KCeS2 (R-3m): calculated and measured properties

Lattice constant a
- measured: 4.224 Å (delafossite, rhombohedral, 0.072 K, hexagonal setting, neutron powder diffraction)
- calculated, PBEsol: 4.142 Å

Lattice constant c
- measured: 21.8 Å
- calculated, PBEsol: 21.75 Å